Simulation summary

We ran BEEF-vdW on SiS2 (#15) and found that its atomic volume is 27.7 Å³/atom. In the lab, SiS2 (I-42d) shows a volume of 21.34 Å³/atom (diffraction).
When SrMg2Ti2O7 (#8) is calculated with DFT-HSE06, the atomic volume is 11.3 Å³/atom.
When Sc4ZrAg5 (#123) is calculated with DFT-r2SCAN, the atomic volume is 19.9 Å³/atom.
We ran DFT-PBEsol on V7Ir (#229) and found that its atomic volume is 12.9 Å³/atom.